DFT results

Na2LaBiS4 in P2/m was studied in r²SCAN+rVV10, where its shortest Bi–S distance equals 2.83 Å, its shortest La–S distance equals 2.88 Å and its shortest Na–S distance equals 2.90 Å. Within r2SCAN, CuAu2Te4 in C2/m is found to have an optical dielectric constant (real part, 633 nm) of -14 and an Im(ε) at 633 nm of 6.8. MoNb₅ in Cmmm was studied in r2SCAN, where its optical dielectric constant (real part, 633 nm) equals -2.8 and its Im(ε) at 633 nm equals 23. Within r2SCAN, Bi₂GeZr₆ in P6̄2m is found to have a total DOS at the Fermi energy calculated with SOC of 0.32 per eV per atom. Within r2SCAN, Cu₃Sc in Pmmn is found to have a zz component of the Sc electric-field-gradient tensor in its principal axis system of 1.03 ×10²¹ V/m², a η of the EFG at Sc of 0.34, a magnitude of the Sc quadrupole coupling constant of 5.49 MHz and a highest nuclear quadrupole resonance frequency of scandium of 1.16 MHz. Hf₂NZr in Pnna was studied in r2SCAN, where its optical dielectric constant (real part, 633 nm) equals 1.8 and its Im(ε) at 633 nm equals 19. I₅NiRb₂ in I4mm was studied in HSE06, where its calculated minimum direct band gap equals 0.23 eV. Within r2SCAN, CaGe₂Pd₂ in I4/mmm is found to have an average Ca Bader charge of 1.45 e, an average Pd Bader charge of -0.60 e and an average Ge Bader charge of -0.13 e. Within r2SCAN, TbFe4P12 in Im-3 is found to have an enthalpy of formation of -0.54 eV atom⁻¹. In experiments on BiCuOTe (P4/nmm), the band gap is 0.4 eV (optical measurement). BiCuOTe in P4/nmm was studied in r²SCAN+SOC, where its r2SCAN gap with SOC equals 0.00 eV. Within r²SCAN+rVV10, SrHgNpI6 in P312 is found to have an effective mass of electrons of 12.00 m₀. La2Pd2SbAs in P-6m2 was studied in r2SCAN, where its absorption cross section per unit volume of a small sphere in water from 400 to 700 nm equals 14 μm²/μm³ and its absorption cross section per unit volume of a small sphere in water from 700 to 1350 nm equals 2.2 μm²/μm³. Cu₄Zn₃ in R3̄ was studied in r2SCAN, where its plasma energy equals 8.93 eV, its root mean square (RMS) electron velocity on the Fermi surface equals 12.2 ×10⁵ m/s, its resistivity–mean free path product (ρλ) equals 7.75 ×10⁻¹⁶ Ω m², its minimum unscreened plasma frequency equals 8.87 eV, its ω_p,max equals 8.95 eV and its best-axis ρλ equals 7.70 ×10⁻¹⁶ Ω m². BiGaMg₁₄ in P6̄m2 was studied in r2SCAN, where its width of the hyperbolic region equals 0.00 eV and its mean imaginary dielectric constant ε₂ due to interband transitions at wavelengths of 800 to 2500 nm equals 79. Within r2SCAN, AuGe₃Ir₄La₂ in P4̄m2 is found to have an incompressibility of 160 GPa. V3NiAu in I4mm was studied in r²SCAN+SOC, where its MAE density equals 0.67 MJ/m³ and its magnetocrystalline anisotropy (MCA) equals 0.14 meV per magnetic atom. Hf₅Si₄ in P4₁2₁2 was studied in r2SCAN (remark: metallic, and in good metals electrons carry most of the heat), where its B/G ratio equals 1.61, its longitudinal wave speed c_L equals 5.16 km/s, its sound velocity v_T (shear mode) equals 3.01 km/s, its average sound velocity equals 3.34 km/s, its characteristic Debye temperature Θ equals 382 K and its κ_min equals 0.92 W/m-K. Within r2SCAN, CaSr₂Zn₃ in P4/mmm is found to have an absorption cross section per unit volume of a small sphere in water from 400 to 700 nm of 37 μm²/μm³ and an absorption cross section per unit volume of a small sphere in water from 700 to 1350 nm of 7.4 μm²/μm³. Within r²SCAN+U, Ag₂CuF₄ in Cmmm is found to have an average Bader volume of Ag of 17.4 Å³, an average Bader volume of Cu of 10.5 Å³ and an average Bader volume of F of 11.8 Å³. Within r2SCAN, FeZn₃ in P6₃/mmc is found to have a density of electronic states at ε_F of 0.31 per eV per atom. Within r²SCAN+rVV10, C11H11BrO2 in P-1 is found to have a m_e* at 6° from [11̄1] of 4.7 m₀ and an effective electron mass at 24° to the a direction of 22 m₀. Ca₄RhSr in Immm was studied in r2SCAN, where its average volume per atom equals 38.1 Å3/atom. Within r²SCAN+rVV10, C18H24F12N8NiP2 in P-1 is found to have an energy above the convex hull of 205 meV atom⁻¹, an energy of cohesion of 4.62 eV atom⁻¹ and a ρ of 1.92 g/cm3. PdSiTa in Pnma was studied in r2SCAN, where its incompressibility equals 220 GPa.